Calculated properties

lanthanum zinc arsenide LaZn2As2 [P-3m1, #164] by r2SCAN => volume 22.0 Å^3/atom
intermetallic MnNi5 [Cmmm, #65], (100)-oriented surface, 3.5 Å thick layer by HSE06 => electronic DOS in a window of about ±0.2 eV centered on the Fermi energy 0.253 states/eV per atom, spin polarisation of the electronic states near the Fermi level -38.34 %, maximum local spin moment 4.334 μ_B
intermetallic Mg5MnPt6 [Immm, #71], (001)-oriented surface, 12.4 Å thick layer by r2SCAN => average nearest-neighbor distance 2.684 angstrom, height difference between the highest and lowest nuclei in the film 10.84 angstrom, shortest nearest-neighbor distance 2.595 angstrom
intermetallic Co2NiCu2 [I4mm, #107], (110)-oriented surface, 5.2 Å thick layer by HISS (remark: doubtful: the run may have ended in a false, metastable or unconverged electronic or spin state) => E_vac − E_F 4.28 eV
hafnium silicide Hf5Si3 [P63/mcm, #193], antimony dopant on a hafnium site (Sb_Hf) (15-fold site), site fraction 1/20 by rev-vdW-DF2 (remark: doubtful: it includes the strain energy of another functional's geometry) => substitution energy 3.04 eV
uranium copper germanide UCuGe [P-6m2, #187], (11-20)-oriented surface, 4.1 Å thick layer by LDA+SOC (remark: doubtful: it includes the strain energy of another functional's geometry) => surface formation energy 1.77 J m-2
LiCu2Si [Fm-3m], (110) surface, 6.0 Å film by PBEsol => electronic DOS in a window of about ±0.2 eV centered on the Fermi energy 0.414 states/eV per atom
intermetallic TiVWMn [F-43m, #216] by MACE-MPA-0 (machine-learned potential) (remark: without LO-TO splitting) => maximum zone-center phonon frequency (no LO-TO splitting) 248 cm⁻¹
intermetallic SrLa2Ag [P4mm, #99], (110)-oriented surface, 10.6 Å thick layer by HSE03 => E_vac − E_F 2.70 eV
barium silver chromium telluride BaAgCrTe3 [P21/m, #11], rubidium dopant on a barium site (Rb_Ba), site fraction 1/4 by r2SCAN+rVV10 (remark: doubtful: the moment doesn't fit the electron count, so bands are partly filled on this k-mesh) => cell spin magnetic moment 11.62 μ_B, maximum local spin moment 3.377 μ_B
VSe2, I substituting for Se in a sheet, 1 in 24 by EV93 => cell spin magnetic moment 11 μ_B, maximum local spin moment 0.936 μ_B
Bi4Si3O12 [I-43d], H substituting for O, 1 in 24 by RS-DDH => calculated widest DOS gap near the Fermi level E_F 2.896 eV, calculated energy gap between occupied and unoccupied states 2.471 eV, cell spin magnetic moment 1 μ_B, maximum local spin moment 0.183 μ_B; vs experimental value: undoped Bi4Si3O12 (I-43d): optical gap 4.35 eV (single crystal, transmission cut-off wavelength)
211 MAX phase Ta2AlC, (10-10)-oriented surface, 5.3 Å thick layer by HSE06 (remark: doubtful: it includes the strain energy of another functional's geometry) => surface formation energy 2.93 J m-2
thallium manganese tin telluride Tl2MnSnTe4 [I-42m, #121], (100)-oriented surface, 12.6 Å thick layer by optB88-vdW (remark: not the ground state) => maximum local spin moment 4.397 μ_B
titanium niobium nitride Ti2Nb4N3 [Cm, #8], tungsten dopant on a niobium site (W_Nb) (site 3 of 3), site fraction 1/12 by HSE06 => substitution energy 1.06 eV
intermetallic TiAg2 [P6/mmm, #191], indium dopant on a silver site (In_Ag), site fraction 1/18 by vdW-DF2 => electronic DOS in a window of about ±0.4 eV centered on the Fermi energy 0.784 states/eV per atom